Simulation summary

Q: What does r2SCAN+rVV10 give for LaYGa2O6 (space group I-42m)?
A: The hole effective mass (harmonic mean over directions) is 0.863 m_0.

Task: estimate the DFT-PBE result for ordered Sn0.125Si0.875 (space group P-4m2).
Answer: mass density 2.962 g/cc, mean nearest-neighbour (NN) spacing 2.408 Å, lattice parameter a 3.964 Å, lattice parameter c 11.25 Å and ⟨dNN⟩ (Sn site, 4-fold coordination) 2.562 Å

Task: estimate the DFT-r2SCAN result for ordered W0.25Mo0.75O3 (space group Pm).
Answer: average electron effective mass 0.96 m_0

Task: estimate the DFT-PBE result for La2FeAlO6 (space group Fm-3m) (P = 3 GPa).
Answer: total magnetic moment per atom 0.5 μ_B/atom

Q: What does SevenNet-0 (machine-learned potential) give for Zr4CP4 (space group I4/mmm) (biaxial ε∥ = +0.75%, (001) plane) (remark: without LO-TO splitting)?
A: The highest Γ-point phonon frequency is 365 cm⁻¹.

Q: What does DFT-PBEsol give for ordered Mg0.125Zn0.875Te (space group Pm)?
A: The hole effective mass (harmonic mean over directions) is 0.238 m_0.

Task: estimate the DFT-HSE06 result for a sheet of TiSSe (on the lattice of SnSSe) (remark: doubtful).
Answer: electron affinity 5.1 eV

Q: What does PET-OMAD-S (machine-learned potential) give for LiCu2 (space group P-3m1)?
A: The isotropic shear modulus μ (Hill approximation) is 32.43 GPa, the E_VRH is 86.37 GPa, the elastic stiffness coefficient c11 is 163.7 GPa, the elastic stiffness coefficient c12 is 72.15 GPa, the elastic stiffness coefficient c13 is 35.59 GPa and the elastic stiffness coefficient c33 is 159.8 GPa.

Q: What does DFT-HSE06 give for a sheet of Hf2TiS3Se3 (+3% biaxial strain in its plane) (remark: doubtful)?
A: The electron affinity is 5.0 eV.

Task: estimate the DFT-PBEsol result for ordered Al0.5Ga0.5P (space group P-4m2) (biaxially strained by -3% in the (001) plane, cell otherwise fixed).
Answer: hole effective mass (harmonic mean over directions) 0.297 m_0, ΔE vs. the undeformed cell 24.13 meV atom⁻¹ and mean in-plane normal stress in the tension-positive convention -6.641 GPa

Q: What does SevenNet-0 (machine-learned potential) give for paraelectric LiNbO3 (biaxial ε∥ = -3%, (0001) plane)?
A: The V/N is 11 Å³/atom.
In experiments on unstrained LiNbO3 (R-3c), the volume is 10.29 Å³/atom (diffraction).

Q: What does PET-OMat-S (machine-learned potential) give for CeZn5 (space group P6/mmm) (+1.2% biaxial strain in the (11-20) plane)?
A: The ΔE vs. the undeformed cell is 2.031 meV atom⁻¹ and the mean in-plane normal stress in the tension-positive convention is 1.475 GPa.